First-principles data

crystal & space group & method & volume per atom [Å³ per atom] & experiment \\
\hline
LaSnH & No. 63 & r2SCAN & 21 & - \\
Sr₂MgNi₃N₃ & No. 38 & r2SCAN & 16 & - \\
BaLaBi & No. 139 & r2SCAN+rVV10 & 39 & - \\
BeThB2O6 & Pca21 & r2SCAN & 9 & - \\
WPt & No. 51 & r2SCAN & 15 & - \\
ZrCuSi & No. 62 & r2SCAN+rVV10 & 15 & - \\
AlSiSbTe & No. 156 & r2SCAN & 31 & - \\
NaGeTaO₅ & No. 15 & r2SCAN+rVV10 & 13 & volume 12.88 Å³/atom (295 K, diffraction) \\